- CdTiSeO₆ [P3̄1c]: hybrid DFT (HSE06) computed smallest direct gap 3.757 eV
- alpha-CF4 [C2/c], at 1 GPa: MS2 computed smallest direct gap 10.27 eV
- Cd₄SnSe₅ [I4̄], on the lattice of Cd4ZnSe5: r²SCANh computed smallest direct gap 1.958 eV
- Rb3AsS4 [I-43m]: r²SCAN+D3(BJ)-ATM computed smallest direct gap 2.550 eV
- ordered Ga₀.₅Al₀.₅As [P3m1], on the lattice of GaAlP2: DFT (r2SCAN) computed smallest direct gap 1.673 eV
- Ga₃AlSe₃S [P3m1], +1.5% biaxial strain in the (0001) plane, other dimensions held: r²SCAN+D3(BJ) computed smallest direct gap 1.371 eV
- Mo₃Se₂S₂Te₂ [Cm]: hybrid DFT (HSE06) computed smallest direct gap 1.744 eV, orientationally averaged effective hole mass (harmonic average) 0.910 m_0
- Al3SbO7 [R3m], on the lattice of Al3PO7: TASK computed smallest direct gap 3.217 eV
- ZrO2 [P3121]: DFT (LDA) computed smallest direct gap 4.503 eV; vs observed: ZrO2 (monoclinic, P21/c): smallest direct gap 5.3 eV (electron energy loss spectroscopy)
- C₄H₁₂F₄O₂Se₂Sn₂ [P1̄], -2.4% uniaxial strain along [100]: ωB97X computed smallest direct gap 9.651 eV
- MgCdZnHgS₄ [Pmm2], on the lattice of MgCdZnHgSe4: hybrid DFT (HSE06) computed smallest direct gap 1.797 eV
- C₁₀H₈I₂N₂Pt [C2/c], at 4 GPa: rev-vdW-DF2 computed smallest direct gap 1.328 eV
- PdB₂F₈ [C2/m]: r²SCAN+rVV10 (remark: doubtful: it relaxed to a cell whose proportions differ from the given one's by over 8%) computed smallest direct gap 0.538 eV
- C₈H₄As₂ [P2₁/c]: HSE06+D3 computed smallest direct gap 2.342 eV
- CdZrN₂ [I4₁/amd], +1.5% uniaxial strain along [001], other dimensions held: hybrid DFT (HSE06) computed smallest direct gap 2.559 eV, strain energy Es 1.493 meV/atom, longitudinal stress in uniaxial tension (+) or compression (−) 2.720 GPa
- C₆H₈Br₂N₂Ni [P2/c]: DFT (LDA) computed smallest direct gap 0.607 eV
- AlBiO₃ [C2/m]: DD-RSH-CAM computed smallest direct gap 5.053 eV
- Ag₂InF₅ [Cmcm], +1% biaxial strain in the (010) plane, other dimensions held: hybrid DFT (HSE06) computed smallest direct gap 3.131 eV
- K₂Li₂HfS₄ [C2/m], +3.38% shear strain between [010] and [001]: DD-RSH-CAM computed smallest direct gap 3.223 eV
- potassium tantalate (KTaO₃) [Pm3̄m]: DFT (LDA) computed smallest direct gap 2.687 eV; vs observed: smallest direct gap 4.35 eV (single crystal, spectroscopic ellipsometry)
- cyanogen (C₂N₂) [Pbca], -2% biaxial strain in the (001) plane: HSEsol computed smallest direct gap 6.278 eV
- Ba₂UP₂O₁₀ [C2/m], +0.75% biaxial strain in the (100) plane: hybrid DFT (HSE06) computed smallest direct gap 4.373 eV, strain energy Es 0.423 meV/atom, average in-plane normal stress (+ tensile, − compressive) 0.596 GPa
- BaIn₂B₂O₇ [Cmcm], on the lattice of BaGa2B2O7: hybrid DFT (HSE06) computed smallest direct gap 4.783 eV
- BaPbHf₂O₆ [Pmm2]: vdW-DF-cx computed smallest direct gap 3.677 eV